First-principles data

We ran r2SCAN on Na4Ti3OsO12 in Pc and found that its static permittivity is 77.9.

When AlLuF6 in P42/n, No. 86 is calculated with r2SCAN, the static permittivity is 5.3.

When La3AgGeS7 in P63 is calculated with r2SCAN, the static permittivity is 15.5.

We ran r2SCAN+rVV10 on Pb2SeBr2 in Pnma, No. 62 and found that its static permittivity is 53.0.

We ran r2SCAN on LuTlLi2O4 in I-4m2, No. 119 and found that its static permittivity is 46.5.

Measurements on SnS2 (P-3m1) find a static permittivity of 17.8 (in the basal plane). We ran r2SCAN+rVV10 on SnS2 in Pnnm, No. 58 and found that its static permittivity is 67.8.

We ran r2SCAN on KBaCoH6 in F-43m and found that its static permittivity is 7.6.

When Li3TiSbO6 in C2 is calculated with r2SCAN, the static permittivity is 19.7.

We ran r2SCAN+rVV10 on Cs2LaLuS4 in P-3m1 and found that its static permittivity is 11.8.

When Sn3SeS2 in P213, No. 198 is calculated with r2SCAN, the static permittivity is 18.9.

We ran r2SCAN on MoVRbO6 in Cc, No. 9 and found that its static permittivity is 31.9.

When YTeBr in Pmmn is calculated with r2SCAN+D4, the static permittivity is 11.3.

When GeICl in Pnma is calculated with r2SCAN+rVV10, the static permittivity is 15.6.

We ran r2SCAN on FeTiTe in F-43m and found that its static permittivity is 35.4.

Measurements on HfS2 (CdI2 type, P-3m1) find a static permittivity of 23.1 (in the basal plane, 298 K, infrared reflectance). We ran r2SCAN+rVV10 on HfS2 in I41/amd, No. 141 and found that its static permittivity is 41.2.

When Sb2SiO5 in C2/c, No. 15 is calculated with r2SCAN+rVV10, the static permittivity is 17.0.

We ran r2SCAN+rVV10 on Rb2Te3 in Pnma, No. 62 and found that its static permittivity is 12.6.

We ran r2SCAN on ThSe2 in Pnma, No. 62 and found that its static permittivity is 28.0.

We ran r2SCAN+rVV10 on KBe2Br3Cl2 in C2 and found that its static permittivity is 6.5.

When LiMgF3 in Pna21 is calculated with r2SCAN, the static permittivity is 11.8.

We ran r2SCAN on Na2(NO2)(NO3) in P1 and found that its static permittivity is 5.2.

We ran r2SCAN+rVV10 on ScTl2NaF6 in Fm-3m, No. 225 and found that its static permittivity is 28.3.

When Hf2ON2 in Immm, No. 71 is calculated with r2SCAN, the static permittivity is 71.8.

We ran r2SCAN on Cs2RbAlF6 in Fm-3m and found that its static permittivity is 7.1.

When LiScMg2Sn2 in P-4m2 is calculated with r2SCAN+rVV10, the static permittivity is 17.2.

We ran r2SCAN on MoRb2Cs2O5 in C2, No. 5 and found that its static permittivity is 9.2.

When BaSrBr4 in Pmc21 is calculated with r2SCAN+rVV10, the static permittivity is 10.2.

We ran r2SCAN on ordered Hf0.5Zr0.5F4 in C2, No. 5 and found that its static permittivity is 11.1.

We ran r2SCAN on Cu3PSe3S in Pmn21, No. 31 and found that its static permittivity is 12.3.

We ran r2SCAN+D4 on BiOI in C2/m, No. 12 and found that its static permittivity is 20.8.

We ran HSE06 on Li3Sb in Fm-3m and found that its static permittivity is 22.0.

We ran r2SCAN+rVV10 on InCuSi2As4 in I-4, No. 82 and found that its static permittivity is 15.1.